{"compound": "Cs₂NaScI₆", "space_group": "Fm3̄m, no. 225", "method": "DFT (PBE)", "volume [Å³/atom]": 45.5}
{"compound": "L12 LaPb₃", "method": "rev-vdW-DF2", "volume [Å³/atom]": 31.3, "lab value": "volume = 29.52 Å³/atom (diffraction)"}
{"compound": "Ti₂Ge₂SeS", "space_group": "P4mm, no. 99", "method": "DFT-LDA", "volume [Å³/atom]": 15.6}
{"compound": "Ni₃Fe", "space_group": "I4/mmm, no. 139", "system": "-1.2% biaxial strain in the (001) plane", "method": "CHGNet 0.3.0 (machine-learned potential)", "volume [Å³/atom]": 10.9, "lab value": "unstrained Ni3Fe (Pm-3m): volume = 11.14 Å³/atom (diffraction)"}
{"compound": "YSc₂AlN₄", "space_group": "Cm, no. 8", "system": "Cm order with 46% unlike pairs", "method": "DFT (PBEsol)", "volume [Å³/atom]": 11.4}
{"compound": "Pt₂NiGe₂", "space_group": "Amm2, no. 38", "system": "+1% uniaxial strain along [100]", "method": "DFT (PBE)", "volume [Å³/atom]": 15.6}
{"compound": "stannite Cu₂ZnSnSe₄", "method": "PBE+D3", "volume [Å³/atom]": 23.4, "lab value": "volume = 22.93 Å³/atom (diffraction)"}
{"compound": "AlB₃N₄", "space_group": "P3m1, no. 156", "system": "+2% biaxial strain in the (11-20) plane", "method": "DFT (PBE)", "volume [Å³/atom]": 7.4}
{"compound": "Hg₂BiBr", "space_group": "R3̄m, no. 166", "system": "at 2 GPa", "method": "DFT (PBE)", "volume [Å³/atom]": 29.4}
{"compound": "Nb₂InC MAX phase", "system": "-0.75% biaxial strain in the (11-20) plane", "method": "DFT (PBEsol)", "volume [Å³/atom]": 15.3}
{"compound": "InPbO2", "space_group": "P4/mmm", "method": "revPBE+D3(BJ)", "volume [Å³/atom]": 16.5}
{"compound": "YNi₂Ge₂", "space_group": "I4/mmm, no. 139", "method": "revTPSS", "volume [Å³/atom]": 15.7}
{"compound": "SiGe", "space_group": "P6₃/mmc, no. 194", "method": "PET-OMAD-S (machine-learned potential)", "volume [Å³/atom]": 17.6}
{"compound": "W₃MoSe₈", "space_group": "Imm2, no. 44", "system": "-1% biaxial strain in the (001) plane", "method": "PBE+D3(BJ)", "volume [Å³/atom]": 19.5}
{"compound": "CaHfMoO6", "space_group": "F-43m", "method": "DFT (PBE)", "volume [Å³/atom]": 13.9}
{"compound": "Ca5ZnO6", "space_group": "P-6m2", "system": "-1.5% biaxial strain in the (0001) plane", "method": "DFT (PBE)", "volume [Å³/atom]": 15.6}
{"compound": "GaAs", "method": "r2SCAN meta-GGA", "volume [Å³/atom]": 22.7, "lab value": "volume = 22.59 Å³/atom (diffraction)"}
{"compound": "AlC", "space_group": "P6₃/mmc, no. 194", "method": "MACE-MPA-0 (machine-learned potential)", "volume [Å³/atom]": 11.3}
{"compound": "VW₃Ge₄Si₄", "space_group": "Imm2, no. 44", "system": "at 5 GPa", "method": "DFT (PBE)", "volume [Å³/atom]": 14.0}
{"compound": "In₃Ga₃N₄As₂", "space_group": "P3m1, no. 156", "system": "-1% biaxial strain in the (10-10) plane", "method": "PET-OMAD-S (machine-learned potential)", "volume [Å³/atom]": 16.8}
{"compound": "Sn₂S₂SeTe", "space_group": "P3m1, no. 156", "system": "+1.5% biaxial strain in the (0001) plane", "method": "PBE+D3(BJ)", "volume [Å³/atom]": 25.7}
{"compound": "wurtzite CdTe", "method": "PET-OMAD-S (machine-learned potential)", "volume [Å³/atom]": 34.3, "lab value": "CdTe (F-43m): volume = 34.01 Å³/atom (diffraction)"}
{"compound": "BiIn₃O₆", "space_group": "R3, no. 146", "method": "MACE-MPA-0 (machine-learned potential)", "volume [Å³/atom]": 14.1}
{"compound": "PtSi", "space_group": "Fm3̄m, no. 225", "method": "DFT (PBE)", "volume [Å³/atom]": 16.1, "lab value": "PtSi (Pnma): volume = 14.95 Å³/atom (diffraction)"}
{"compound": "PdPtNi₂Si₄", "space_group": "Pm, no. 6", "method": "DFT (PBEsol)", "volume [Å³/atom]": 13.4}
{"compound": "Ru2CoPdSi8", "space_group": "P2/m", "method": "PET-OMat-S (machine-learned potential)", "volume [Å³/atom]": 14.9}
{"compound": "TaWN₂", "space_group": "Pmm2, no. 25", "system": "Pmm2 order with 17% unlike pairs", "method": "DFT (PBEsol)", "volume [Å³/atom]": 10.3}
{"compound": "SrTiNi₂Zn", "space_group": "Amm2, no. 38", "method": "r2SCAN meta-GGA", "volume [Å³/atom]": 18.4}
{"compound": "AuIn₂", "space_group": "C2/m, no. 12", "method": "DFT (PBEsol)", "volume [Å³/atom]": 22.1, "lab value": "AuIn2 (Fm-3m): volume = 22.91 Å³/atom (diffraction)"}
{"compound": "NaCuHfN₂", "space_group": "P4̄m2, no. 115", "method": "PET-MAD-S 1.6 (machine-learned potential)", "volume [Å³/atom]": 15.5}
{"compound": "Sn₃GeTe₄", "space_group": "R3m, no. 160", "system": "-2.4% uniaxial strain along [11-20]", "method": "DFT (PBEsol)", "volume [Å³/atom]": 30.1}
{"compound": "In₄As₃P", "space_group": "P4̄3m, no. 215", "method": "r2SCAN meta-GGA", "volume [Å³/atom]": 27.8}